* europium iron garnet [Ia-3d]: HSE06 elastic constant C33 266 GPa, elastic constant C44 75.4 GPa, elastic constant C66 75.4 GPa; vs experiment: C44 76.2 GPa (ultrasonic velocities)